PBE predicts that zinc-blende Si₀.₅Ge₀.₅ has an incompressibility of 74 GPa. PET-MAD-S 1.6 (machine-learned potential) gives TaNb₅Sb₆ (Cm) an incompressibility of 114 GPa. MACE-MPA-0 (machine-learned potential) gives BiGaO₃ (C2/m) an incompressibility of 100 GPa. PBE predicts that Pd₃Sn (Pm3̄m) (on the lattice of Ti3Sn) (remark: doubtful: differences from other cells or methods may come from unequal k-meshes, smearings or other settings) has an incompressibility of 85 GPa. SevenNet-0 (machine-learned potential) predicts that Mn2FePt (P4/mmm) has an incompressibility of 101 GPa. PBE gives BaI2 (Fm-3m) an incompressibility of 19 GPa. In experiments on Ir (Fm-3m), the bulk modulus is 355 GPa (fcc, 300 K). PW91 predicts that fcc Ir has an incompressibility of 342 GPa. Experiment gives Sn3N4 (Fd-3m) a bulk modulus of 158 GPa (powder, high-pressure X-ray diffraction in argon). PET-OMAD-S+D3(BJ) (machine-learned potential) predicts that Sn₃N₄ (I4̄3d) has an incompressibility of 80 GPa. PET-OMat-S (machine-learned potential) predicts that TiWAl6 (C2/m) has an incompressibility of 123 GPa. SevenNet-0 (machine-learned potential) predicts that Pb₂SnTiO₆ (Pmm2) has an incompressibility of 63 GPa. MACE-MPA-0 (machine-learned potential) predicts that Pb₆S₅Se (P3̄m1) has an incompressibility of 49 GPa. PET-OMat-S (machine-learned potential) gives IrAgCu (P3m1) an incompressibility of 174 GPa. Stillinger-Weber (force field) predicts that CdHgSTe (R3m) has an incompressibility of 51 GPa. PBEsol gives Zr₃Tl (Pm3̄n) an incompressibility of 109 GPa. PET-OMAD-S (machine-learned potential) gives Al4PSb3 (Pmm2) an incompressibility of 56 GPa. MACE-MPA-0+D3(BJ) (machine-learned potential) predicts that Cu₂InGaO₄ (P3̄m1) has an incompressibility of 132 GPa. MACE-MPA-0 (machine-learned potential) predicts that Ga₄P₂AsSb (R3m) (on the lattice of In4P2AsSb) has an incompressibility of 16 GPa. PBE gives half-Heusler MgAuSn (F-43m) an incompressibility of 68 GPa. PET-OMAD-S (machine-learned potential) predicts that Ga₇Sb₄As₃ (R3m) has an incompressibility of 53 GPa. LDA gives LaPb3 (Pm-3m) an incompressibility of 60 GPa. r2SCAN predicts that MgYGaSnN4 (Pm) has an incompressibility of 133 GPa. PET-OMat-S (machine-learned potential) predicts that Nb₂VRe (P2/m) has an incompressibility of 219 GPa. Experimentally, HfC (Fm-3m) has a bulk modulus of 241 GPa (298 K). PBE gives B1 HfC an incompressibility of 240 GPa. PBEsol gives MnP-type PtSi an incompressibility of 196 GPa.